At the DFT-PBEsol level, Cu3TeS3F (R3m) (remark: doubtful) shows a computed band gap of 0.23 eV.
According to DFT-PBEsol, CuPdCa2P2 (P-6m2) (-1% equibiaxial strain in (0001)) has a computed band gap of 0.00 eV.
At the DFT-PBEsol level, Ti6Fe2Co3Ir (I4mm) (-4.5% biaxial strain in the (110) plane) shows a computed band gap of 0.00 eV.
At the QSGW level, alpha-HgS (sheared by +4.5% between the [1-100] and [11-20] axes) shows a computed band gap of 3.02 eV. Measurements on unstrained HgS (cinnabar (alpha), P3121) find a band gap of 2.1 eV (direct).
At the DD-RSH-CAM level, SnMgSSe (P6_3mc) (cell parameters taken from CdSnSSe) shows a computed band gap of 2.04 eV.
According to revPBE0, In5P2As3 (I-4m2) (+0.8% equibiaxial strain in (110)) (remark: doubtful: the k-mesh, or the interpolation on it, may be too coarse) has a computed band gap of 1.23 eV. When In5P2As3 (alloy, F-43m) is measured, the band gap is 0.79 eV (film, 77 K, photoluminescence).
According to HSE12, ZnLiNaS2 (P3m1) (+0.75% equibiaxial strain in (0001)) has a computed band gap of 3.34 eV. Experimentally, unstrained ZnLiNaS2 (alloy, P-3m1) has a band gap of 3.41 eV (UV-Vis transmission).
According to LDA (VWN), GaAl2B5N8 (P3m1) has a computed band gap of 0.00 eV.
According to revTPSS, Ni3Co2Si10 (Immm) (-1.2% equibiaxial strain in (001)) has a computed band gap of 0.00 eV.
At the hybrid DFT (HSE06) level, AlAg7 (Fmmm) shows a computed band gap of 0.00 eV.
At the TM level, 1T-NbSe2 (sheared by +3% between the [0001] and [11-20] axes) shows a computed band gap of 0.00 eV. Experiment gives unstrained NbSe2 (P63/mmc) a band gap of 0 eV (a metal, no gap).
According to DFT-PBEsol, TiRaSeO6 (P312) (under an applied pressure of 6 GPa) has a computed band gap of 1.59 eV.
According to optPBE-vdW, Ge3SbO4F3 (R3) has a computed band gap of 2.26 eV.
At the GW (G₀W₀@r²SCAN) level, C14H8Se2 (P2_1/c) (+2% equibiaxial strain in (100)) shows a computed band gap of 4.26 eV.
According to hybrid DFT (HSE06), Ga4Ti2Hf (Immm) (under an applied pressure of 4 GPa) has a computed band gap of 0.00 eV.
According to DFT (LDA), Ge3Bi2Se6 (R3m) (under an applied pressure of 2 GPa) has a computed band gap of 0.00 eV.
According to AM05, ZnAg2FeO4 (P2/m) (parallel (FM) spin order) has a computed band gap of 0.00 eV.
At the r²SCAN+rVV10 level, PdIrCa (Imma) shows a computed band gap of 0.00 eV.
According to r²SCANh, GaAgP2Se6 (P-31c) (-0.5% equibiaxial strain in (0001)) has a computed band gap of 1.51 eV. When unstrained GaAgP2Se6 (β, trigonal) is measured, the band gap is 1.91 eV.
According to DFT-PBEsol, Mo4Se3 (R-3m) has a computed band gap of 0.00 eV.
According to hybrid DFT (HSE06), NbZrSe3Te (Pm) (+3% equibiaxial strain in (001), other strain components zero) has a computed band gap of 0.00 eV.
At the DFT (LDA) level, FeCo8 (I4/mmm) (+2% uniaxial strain along [100]) shows a computed band gap of 0.00 eV.
According to evGW0@r²SCAN, AlGaAs2 (P3m1) has a computed band gap of 1.84 eV.
At the TPSS level, Ti3S4Te2 (P-3m1) shows a computed band gap of 0.00 eV.
According to HSE06+D3(BJ), C5H5ClIAs (P21/m) (at 1 GPa) has a computed band gap of 3.15 eV.
At the DFT (r2SCAN) level, CaGeTe2 (P4/mmm) shows a computed band gap of 0.79 eV.
According to optB88-vdW, β-cristobalite SiO2 (I-42d) (-1.2% biaxial strain in the (100) plane) has a computed band gap of 5.76 eV. In experiments on unstrained SiO2 (phase not stated), the band gap is 9.0 eV (300 K).
According to DFT (LDA), C2N4O4S3 (C2/c) (-3% equibiaxial strain in (001)) has a computed band gap of 1.73 eV.
According to DFT (LDA), TaSe2 (Fmm2) (+2% equibiaxial strain in (010)) has a computed band gap of 0.00 eV. Experimentally, unstrained TaSe2 (phase not stated) has a band gap of 0 eV (a metal, no gap).
According to BEEF-vdW, RhTeBr (P3m1) has a computed band gap of 1.04 eV.
According to r²SCAN+rVV10, Mn2CdO4 (Imma) has a computed band gap of 0.48 eV.
At the optB86b-vdW level, C10H2CuF12O4 (P-1) (under an applied pressure of 3 GPa) shows a computed band gap of 0.94 eV.